DFT results

According to DFT (PBEsol), Ta$_2$S$_5$ (010) (Pmmn) (7.3 Å film) (remark: doubtful: the gap is so narrow that the bands may be crossed or inverted) has a calculated bandgap of 0.03 eV.

At the r2SCAN+D3(BJ) level, a Ga substitutional on Pt (GaPt) (site 2 of 3) in Pt$_3$TeSe$_5$ (P3m1) (1 in 12) shows a cell parameter a of 3.790 Å, a c of 15.44 Å, an average distance from the dopant site to its 6 nearest neighbors of 2.597 Å and a volumetric strain based on volume per atom of -0.382 %.

At the PBE+D3(BJ) level, a 2D slab of 4H-SnS$_2$ (2 layers) shows an ionization potential (IP) of 6.72 eV. When SnS2 (P-3m1) is measured, the ionisation energy is 6.44 eV (single crystal, 300 K, slight surface contamination, possible band bending, XPS).

According to revPBE, AuSn$_2$ (111) (Fm$\bar{3}$m) (3.8 Å film) (remark: doubtful: it includes the strain energy of another functional's geometry) has a surface energy of 0.17 J m-2.

At the DFT (r2SCAN) level, Ti$_2$GeSi$_3$ (C2) shows a near-Fermi-level density of states (DOS, window half-width ≈ 0.2 eV) of 0.341 states/eV per atom.

According to DFT (PBEsol), Cu$_2$TlSe$_2$ (I4/mmm) has a near-Fermi-level density of states (DOS, window half-width ≈ 0.2 eV) of 0.448 states/eV per atom.

At the rSCAN level, HfVO$_4$ (I$\bar{4}$m2) shows a magnetic moment per atom of 0.17 μB/atom.

At the DFT (PBEsol) level, a 2D slab of Al$_2$TeS (remark: doubtful) shows an ionization potential (IP) of 4.83 eV.

At the MACE-MPA-0+D3(BJ) (machine-learned potential) level, a neutral O interstitial (O$_{i}$) in LiNbO3-type LiTaO$_3$ (40-atom cell, from the pure elements) shows an E$_f$ of 1.76 eV.

According to DFT (PBEsol), a Zn substitutional on In (ZnIn) (3-fold site) in GaInO$_3$ (R3) (25% Zn) has a total magnetization of the cell of 1 Bohr magnetons and a highest spin moment of any atom of 0.134 Bohr magnetons.

At the DFT (r2SCAN) level, Ba$_2$Li$_2$CS (11$\bar{2}$0) (P$\bar{6}$m2) (6.2 Å film) shows a surface energy of 0.54 J m-2.

At the LAK level, a neutral O vacancy (next to 2 Zr) in Ba2ZrHfO6 (P4/mmm) (30-atom cell, from the pure elements) (remark: doubtful: it includes the strain energy of another functional's geometry) shows an E$_f$ of 7.08 eV.

According to DFT (PBE), a neutral Ge vacancy (next to 3 Ge and 1 Si) in Sn3SiGe4 (P3m1) (32-atom cell, from the pure elements) has an E$_f$ of 1.97 eV.

At the DFT (PBE) level, a N substitutional on O (NO) (site 1 of 8) in Hf$_2$ZrTiO$_8$ (Pm) (1 in 16) (remark: doubtful) shows a highest spin moment of any atom of 0.479 Bohr magnetons.

According to PBE+D3(BJ), a 2D slab of SnPtS$_4$ (C2/m) (4 layers) has a CBM depth below vacuum of 5.11 eV.

According to DFT (PBEsol), Mn$_2$IrPd (C2/m) has a near-Fermi-level density of states (DOS, window half-width ≈ 0.4 eV) of 0.991 states/eV per atom and a highest spin moment of any atom of 3.007 Bohr magnetons.

According to DFT (PBE), DyBi$_2$O$_4$Cl (P4/mmm) has a highest spin moment of any atom of 4.825 Bohr magnetons.

At the PBE+D2 level, Al$_3$NP$_2$ (11$\bar{2}$0) (P3m1) (7.2 Å film) shows a CBM depth below vacuum of 3.96 eV.

At the DFT (r2SCAN) level, the (100) surface of PtNiSi (I-4m2) (9.7 Å film) shows a vacuum work function of 5.10 eV.

According to revTPSS, SnSi3O8 (P2/m) (remark: doubtful: it includes the strain energy of another functional's geometry) has an E$_{form}$ of -2.40 eV/atom.

According to HSE06@PBE, θ-Al$_2$O$_3$ has a calculated bandgap of 6.29 eV. When it is measured, the band gap is 7.4 eV (θ).

According to PET-OMAD-S (machine-learned potential), Cd10SeSTe8 (Pm) has a Hill-averaged shear modulus G$_H$ of 14.30 GPa, an E$_{Hill}$ of 38.55 GPa, a highest zone-center phonon frequency of the computed cell of 256.9 cm⁻¹, a mixing energy relative to Cd$_5$STe$_4$ and Cd$_5$SeTe$_4$ in the Cm structure of -0.544 meV atom⁻¹, a polycrystalline Poisson's ratio ν (Hill average) of 0.347 and a longitudinal wave velocity of the polycrystalline aggregate of 3.262 km/s.

According to DFT (PBEsol), a neutral O vacancy (site 1 of 2) in Cu4O3 (I41/amd) (28-atom cell) has a near-Fermi-level density of states (DOS, window half-width ≈ 0.4 eV) of 0.489 states/eV per atom, a spin polarization near the Fermi level of -5.94 % and a highest spin moment of any atom of 0.150 Bohr magnetons.

At the WC level, Sr2Co2O5 (P4/mmm) shows a highest spin moment of any atom of 2.307 Bohr magnetons. As measured, SrCoO2.5 (Ima2) has an ordered moment of 3.12 μB (for Co, give or take 0.13, the larger of two, on the octahedral site, at 10 K, by neutron diffraction, on a powder).

According to revPBE, the (11-20) surface of InGaAlAs3 (P3m1) (6.2 Å film) has a surface energy of 0.52 J m-2.

According to r2SCAN+D3(BJ), neutral Li in an interstitial position (Li$_{i}$) in HfNbS$_4$ (P$\bar{3}$m1) (24-atom cell) has a near-Fermi-level density of states (DOS, window half-width ≈ 0.4 eV) of 0.374 states/eV per atom.

According to DFT (PBEsol), Hf2Zr2TiAlN6 (C2) has a cell volume per atom of 10.8 Å³/atom.

At the PET-OMat-S (machine-learned potential) level, the neutral Mo vacancy (VMo) (next to 3 C) in Mo$_4$AlCP$_2$ (P$\bar{3}$m1) (32-atom cell, from the pure elements) shows an E$_f$ of 0.84 eV.

According to PBE+D3(BJ), a sheet of Pt4Se5STe2 has a calculated bandgap of 0.00 eV.

At the DFT (r2SCAN) level, a P substitutional on Se (PSe) (site 1 of 2) in Pb$_5$SSe$_4$ (Immm) (25% P) shows a cell parameter a of 4.260 Å, a lattice parameter b of 6.030 Å, a c of 21.66 Å, an average distance from the dopant site to its 6 nearest neighbors of 2.945 Å and a volumetric strain based on volume per atom of -3.841 %.

At the MACE-MPA-0+D3(BJ) (machine-learned potential) level, the neutral S vacancy (VS) in In$_4$Se$_3$S (P3m1) (32-atom cell, from the pure elements) shows an E$_f$ of 2.74 eV.

According to DFT (LDA), a 2D slab of WTe$_2$ (Pmn2$_1$) (2 layers) has a vacuum work function of 4.59 eV. Experiment gives WTe2 (Pmn21) a work function of 4.9 eV ((001) face, laser ARPES).